Computed values

According to DFT-HSE06, Ag2HgSiS2Se2 [Fmm2, no. 42] has a formation energy of -0.40 eV per atom.

According to DFT-PBEsol, intermetallic Nb2Cu5Al [Pmmm, no. 47] has a formation energy of 0.15 eV per atom.

According to DFT-PBEsol, GePbC2 [P3m1, no. 156] has a formation energy of 1.03 eV per atom.

According to DFT-PBEsol, intermetallic CrNi2 [Pnma, no. 62] has a formation energy of 0.01 eV per atom.

At the RPA@r2SCAN level, InB3P4 [Cm, no. 8] shows a formation energy of 0.07 eV per atom.

According to DFT-PBEsol, AlIn5P6 [P31m] has a formation energy of -0.26 eV per atom.

According to DFT-PBEsol, Sr2TiO3F2 [P4/nmm, no. 129] has a formation energy of -3.46 eV per atom.

At the DFT-r2SCAN level, vanadium indium aluminum carbide (V4InAlC2) [P-6m2, no. 187] shows a formation energy of -0.53 eV per atom.

According to PET-MAD-S 1.6 (machine-learned potential), cesium bismuth selenide (CsBiSe2) [R3m, no. 160] has a formation energy of -0.91 eV per atom.

According to N12, C2H8ClN [C2/m, no. 12] (remark: doubtful: it includes the strain energy of another functional's geometry) has a formation energy of -0.34 eV per atom.

According to DFT-PBEsol, C18H10O4 [P-1, no. 2] (remark: doubtful: it includes the strain energy of another functional's geometry) has a formation energy of -0.20 eV per atom.

At the DFT-PBEsol level, strontium hafnate (SrHfO3) [P4mm, no. 99] shows a formation energy of -3.47 eV per atom. As measured, SrHfO3 (Pnma) has a formation enthalpy of -1784 kJ/mol, or -3.697 eV/atom (298 K, Kubaschewski's thermochemical tables).